DFT results

1. ordered InP0.6As0.4 [R3m], (0001) biaxial strain, ε = +2.4%: PBEsol lattice strain Δd/d_0 of the (0001) planes -1.408 %
2. Cd6S3SeTe2 [P3m1], (11-20) biaxial strain, ε = +2%: PET-OMat-S (machine-learned potential) V/N 30.6 A^3/atom
3. MgZn2O3 [Cm]: r2SCAN calculated band gap E_g 1.82 eV; vs observed: MgZn2O3 (alloy, P63mc): band gap = 3.99 eV (film, optical transmission)
4. InSc3O6 [Cm]: PBEsol average electron effective mass 0.65 m₀
5. Mg2Zn3S4Se [R3m]: PBEsol calculated minimum direct energy gap 1.665 eV
6. RbSbF6 (rubidium hexafluoroantimonate) [R-3]: GW (G0W0 from PBE) calculated band gap E_g 9.75 eV
7. MoS2 (moly disulfide), two-dimensional crystal, using the MoSe2 cell parameters: PW91 ionisation energy 5.74 eV
8. Ge4Si3 [R3m], (0001) biaxial strain, ε = -1.2%: PET-MAD-S 1.6 (machine-learned potential) V/N 21.2 A^3/atom
9. WTeO6 [P4/mmm], pressurized to 5 GPa: PBEsol density of electronic states g(E) within roughly 0.2 eV on either side of the Fermi level 0.038 states/eV per atom
10. FeCo7 [P4/mmm], uniaxial [100] strain of -1%: vdW-DF-C09 magnetic moment per atom 1.70 μ_B/atom
11. VNbO4 [Cmmm]: PBEsol V/N 10.8 A^3/atom
12. Nb4AsP3 [P1]: PET-MAD-S 1.6 (machine-learned potential) V/N 16.4 A^3/atom
13. WRh [P-6m2]: vdW-DF-C09 incompressibility 318 GPa
14. TiMo2ReTe8 [P-6m2]: optB88-vdW calculated band gap E_g 0.00 eV
15. α-tellurium(IV) oxide, uniaxial [110] strain of -2.4%: PET-OMAD-S (machine-learned potential) E_strained − E_unstrained 3.475 meV atom⁻¹, stress along the uniaxial loading direction (positive for tension) -3.329 GPa
16. Ta3VO10 [Pm], pressurized to 6 GPa: PBE calculated band gap E_g 0.69 eV